Calculated properties

Compound; Symmetry; Method; Result; observed
La2Pd2SiGe3; Amm2; PET-OMat-S (machine-learned potential); "arithmetic mean of the Voigt and Reuss shear moduli 35.48 GPa; E_VRH 93.89 GPa; maximum phonon frequency at Γ (simulation cell) 329.5 cm⁻¹; alloy formation enthalpy from the Cmcm parent compounds LaPdGe2 and LaPdSi2 14.08 meV per atom; VRH Poisson's ratio 0.323; polycrystalline P-wave velocity 4.327 km s⁻¹"; -
Cd2SnSiP4; Ama2, No. 40; PET-MAD-S 1.6 (machine-learned potential); "arithmetic mean of the Voigt and Reuss shear moduli 30.85 GPa; E_VRH 80.10 GPa; maximum phonon frequency at Γ (simulation cell) 512.8 cm⁻¹; VRH Poisson's ratio 0.298; polycrystalline P-wave velocity 4.942 km s⁻¹; S-wave velocity of the polycrystalline material 2.651 km s⁻¹"; -
Cu2Ga4P2Se3S; C2, No. 5; HSE06; "arithmetic mean of the Voigt and Reuss shear moduli 38.45 GPa; E_VRH 98.39 GPa; alloy formation enthalpy from the I-4m2 parent compounds CuGa2PSe2 and CuGa2PS2 0.707 meV per atom; VRH Poisson's ratio 0.279; polycrystalline P-wave velocity 5.085 km s⁻¹; S-wave velocity of the polycrystalline material 2.814 km s⁻¹"; -
γ′-GaSe; R-3m; PET-OMat-S+D3(BJ) (machine-learned potential); "arithmetic mean of the Voigt and Reuss shear moduli 17.48 GPa; E_VRH 44.13 GPa; VRH Poisson's ratio 0.262"; -
SrLa2; I4/mmm, No. 139; MACE-MPA-0 (machine-learned potential); "arithmetic mean of the Voigt and Reuss shear moduli 15.44 GPa; E_VRH 37.82 GPa; C11 51.74 GPa; C12 -0.41 GPa; C13 15.27 GPa; C33 43.28 GPa"; -
HfZr2SnO8; P-42m, No. 111; PBEsol; "arithmetic mean of the Voigt and Reuss shear moduli 55.18 GPa; E_VRH 153.2 GPa; alloy formation enthalpy from the P-43m parent compounds Zr3SnO8 and Hf3SnO8 -0.200 meV per atom; VRH Poisson's ratio 0.388; polycrystalline P-wave velocity 6.285 km s⁻¹; S-wave velocity of the polycrystalline material 2.690 km s⁻¹"; -
SrCuMnSe3; P2_1/m, No. 11; SevenNet-l3i5 (machine-learned potential); "arithmetic mean of the Voigt and Reuss shear moduli 20.21 GPa; E_VRH 52.59 GPa; VRH Poisson's ratio 0.301; polycrystalline P-wave velocity 3.632 km s⁻¹; S-wave velocity of the polycrystalline material 1.939 km s⁻¹; elastic Debye temperature θ_D 227.4 K"; -
GaPTe2Se2; P1, No. 1; r²SCAN; "arithmetic mean of the Voigt and Reuss shear moduli 11.96 GPa; E_VRH 29.49 GPa; VRH Poisson's ratio 0.233; polycrystalline P-wave velocity 2.716 km s⁻¹; S-wave velocity of the polycrystalline material 1.602 km s⁻¹; elastic Debye temperature θ_D 169.1 K"; -
CsLiCdO2; C2/m, No. 12; HSE06; "arithmetic mean of the Voigt and Reuss shear moduli 16.34 GPa; E_VRH 43.87 GPa; VRH Poisson's ratio 0.342; polycrystalline P-wave velocity 3.555 km s⁻¹; S-wave velocity of the polycrystalline material 1.741 km s⁻¹; elastic Debye temperature θ_D 224.2 K"; -
Fe2Co2Ni5Au3; Cm, No. 8; MACE-MPA-0 (machine-learned potential); "arithmetic mean of the Voigt and Reuss shear moduli 66.21 GPa; E_VRH 175.5 GPa; maximum phonon frequency at Γ (simulation cell) 237.2 cm⁻¹; alloy formation enthalpy from the Amm2 parent compounds FeCoNi4 and FeCoAu4 50.96 meV per atom; VRH Poisson's ratio 0.325; polycrystalline P-wave velocity 4.636 km s⁻¹"; -
ZnGeO3; Pnma; PBEsol; "arithmetic mean of the Voigt and Reuss shear moduli 106.8 GPa; E_VRH 275.4 GPa; VRH Poisson's ratio 0.289; polycrystalline P-wave velocity 7.384 km s⁻¹; S-wave velocity of the polycrystalline material 4.021 km s⁻¹; elastic Debye temperature θ_D 633.8 K"; -
Hf2Ni4ZnGa; P-3m1, No. 164; PET-OMat-S (machine-learned potential); "arithmetic mean of the Voigt and Reuss shear moduli 61.89 GPa; E_VRH 164.2 GPa; C11 246.8 GPa; C12 126.8 GPa; C13 105.5 GPa; C33 254.3 GPa"; -
PbHgSSe; P3m1, No. 156; PBEsol; "arithmetic mean of the Voigt and Reuss shear moduli 14.99 GPa; E_VRH 40.82 GPa; C11 74.61 GPa; C12 33.98 GPa"; -
SnWMoS6; Cm, No. 8; rVV10; "arithmetic mean of the Voigt and Reuss shear moduli 22.34 GPa; E_VRH 56.71 GPa; VRH Poisson's ratio 0.269"; -
SrY2F8; C2, No. 5; SevenNet-0 (machine-learned potential); "arithmetic mean of the Voigt and Reuss shear moduli 33.35 GPa; E_VRH 88.27 GPa; VRH Poisson's ratio 0.323; polycrystalline P-wave velocity 5.216 km s⁻¹; S-wave velocity of the polycrystalline material 2.665 km s⁻¹; elastic Debye temperature θ_D 374.1 K"; -
LaYNi2O5; Pm, No. 6; PBEsol; "arithmetic mean of the Voigt and Reuss shear moduli 61.08 GPa; E_VRH 161.7 GPa; maximum phonon frequency at Γ (simulation cell) 611.4 cm⁻¹; alloy formation enthalpy from the P42/m parent compounds La2Ni2O5 and Y2Ni2O5 10.66 meV per atom; VRH Poisson's ratio 0.324; polycrystalline P-wave velocity 5.996 km s⁻¹"; -
RuIr2Co; P4/mmm, No. 123; MACE-MPA-0 (machine-learned potential); "arithmetic mean of the Voigt and Reuss shear moduli 200.5 GPa; E_VRH 498.0 GPa; C11 637.6 GPa; C12 115.7 GPa; C13 220.1 GPa; C33 508.8 GPa"; -
AgAlS2; P3m1; r²SCAN; "arithmetic mean of the Voigt and Reuss shear moduli 34.58 GPa; E_VRH 91.39 GPa; C11 136.8 GPa; C12 54.67 GPa; C13 50.44 GPa; C33 189.8 GPa"; -
Ta6WMo5; Immm; PET-OMAD-S (machine-learned potential); "arithmetic mean of the Voigt and Reuss shear moduli 54.10 GPa; E_VRH 149.9 GPa; VRH Poisson's ratio 0.385; polycrystalline P-wave velocity 4.426 km s⁻¹; S-wave velocity of the polycrystalline material 1.911 km s⁻¹; elastic Debye temperature θ_D 253.3 K"; -
Ga8Al2N4As3P3; Pm, No. 6; SevenNet-l3i5 (machine-learned potential); "arithmetic mean of the Voigt and Reuss shear moduli 31.82 GPa; E_VRH 85.14 GPa; maximum phonon frequency at Γ (simulation cell) 606.7 cm⁻¹; alloy formation enthalpy from the R3m parent compounds Ga4AlN2P3 and Ga4AlN2As3 -0.928 meV per atom; VRH Poisson's ratio 0.338; Vickers hardness predicted by an empirical model 4.804 GPa"; -
Hf2ZrNi2Si3; C2/m, No. 12; PET-OMat-S (machine-learned potential); "arithmetic mean of the Voigt and Reuss shear moduli 90.29 GPa; E_VRH 228.2 GPa; VRH Poisson's ratio 0.264"; -
wurtzite CdSe; P6_3mc, No. 186; Stillinger-Weber (force field); "arithmetic mean of the Voigt and Reuss shear moduli 31.29 GPa; E_VRH 78.57 GPa; C11 97.10 GPa; C12 33.84 GPa; C13 29.65 GPa; C33 101.3 GPa"; shear modulus = 15 GPa (polycrystal, 298 K), Young's modulus = 42 GPa, C11 = 74.9 GPa (single crystal, 300 K), C12 = 45.2 GPa (hexagonal, point group 6mm, single crystal), C13 = 39.4 GPa, C33 = 81.7 GPa (hexagonal, 298 K, ultrasound)
Ta2WMn; Pmma; MACE-MPA-0 (machine-learned potential); "arithmetic mean of the Voigt and Reuss shear moduli 112.7 GPa; E_VRH 299.5 GPa; VRH Poisson's ratio 0.329; polycrystalline P-wave velocity 5.303 km s⁻¹; S-wave velocity of the polycrystalline material 2.679 km s⁻¹; elastic Debye temperature θ_D 355.8 K"; -
HfZr5GaSb2; Amm2, No. 38; PET-MAD-S 1.6 (machine-learned potential); "arithmetic mean of the Voigt and Reuss shear moduli 48.58 GPa; E_VRH 126.3 GPa; maximum phonon frequency at Γ (simulation cell) 253.7 cm⁻¹; alloy formation enthalpy from the P-62m parent compounds Hf6GaSb2 and Zr6GaSb2 -15.70 meV per atom; VRH Poisson's ratio 0.300; polycrystalline P-wave velocity 4.628 km s⁻¹"; -
ScHfIrCu; F-43m, No. 216; SevenNet-0 (machine-learned potential); "arithmetic mean of the Voigt and Reuss shear moduli 16.43 GPa; E_VRH 47.53 GPa; C11 154.5 GPa; C12 143.0 GPa; C44 32.07 GPa; VRH Poisson's ratio 0.446"; -
In3Ga3P2Sb2As2; C2; MACE-MPA-0+D3(BJ) (machine-learned potential); "arithmetic mean of the Voigt and Reuss shear moduli 25.79 GPa; E_VRH 67.78 GPa; maximum phonon frequency at Γ (simulation cell) 318.6 cm⁻¹; alloy formation enthalpy from the C222 parent compounds In3Ga3P2Sb4 and In3Ga3P2As4 5.923 meV per atom; VRH Poisson's ratio 0.314; Vickers hardness predicted by an empirical model 3.894 GPa"; -
CoAg2Cu; R3m, No. 160; PET-OMat-S (machine-learned potential); "arithmetic mean of the Voigt and Reuss shear moduli 36.41 GPa; E_VRH 98.95 GPa; C11 188.4 GPa; C12 99.63 GPa; C13 74.46 GPa; C33 179.4 GPa"; -
SnC7; P-43m; MACE-MPA-0 (machine-learned potential); "arithmetic mean of the Voigt and Reuss shear moduli 122.2 GPa; E_VRH 308.3 GPa; maximum phonon frequency at Γ (simulation cell) 1023 cm⁻¹; ΔE_mix vs. Fd-3m Sn and Fd-3m C 1311 meV per atom; VRH Poisson's ratio 0.261; Vickers hardness predicted by an empirical model 18.46 GPa"; -
Cd3Zn3Te2S2Se2; Cm, No. 8; Stillinger-Weber (force field); "arithmetic mean of the Voigt and Reuss shear moduli 30.88 GPa; E_VRH 79.79 GPa; maximum phonon frequency at Γ (simulation cell) 417.8 cm⁻¹; alloy formation enthalpy from the Cm parent compounds Cd3Zn3S4Se2 and Cd3Zn3Te4Se2 19.72 meV per atom; VRH Poisson's ratio 0.292; polycrystalline P-wave velocity 4.421 km s⁻¹"; -
La6GeSe5; C2/m, No. 12; PET-OMAD-S (machine-learned potential); "arithmetic mean of the Voigt and Reuss shear moduli 19.26 GPa; E_VRH 53.04 GPa; VRH Poisson's ratio 0.377; polycrystalline P-wave velocity 3.887 km s⁻¹; S-wave velocity of the polycrystalline material 1.725 km s⁻¹; elastic Debye temperature θ_D 191.3 K"; -
U4Ir4TlIn; P4/m, No. 83; PET-OMat-S (machine-learned potential); "arithmetic mean of the Voigt and Reuss shear moduli 42.25 GPa; E_VRH 115.1 GPa; maximum phonon frequency at Γ (simulation cell) 142.9 cm⁻¹; alloy formation enthalpy from the P4/mbm parent compounds U2Ir2In and U2Ir2Tl -1.124 meV per atom; VRH Poisson's ratio 0.362; polycrystalline P-wave velocity 3.483 km s⁻¹"; -
La2PbI2; P-3m1; rVV10; "arithmetic mean of the Voigt and Reuss shear moduli 11.57 GPa; E_VRH 29.94 GPa; C11 47.44 GPa; C12 18.39 GPa; C13 15.84 GPa"; -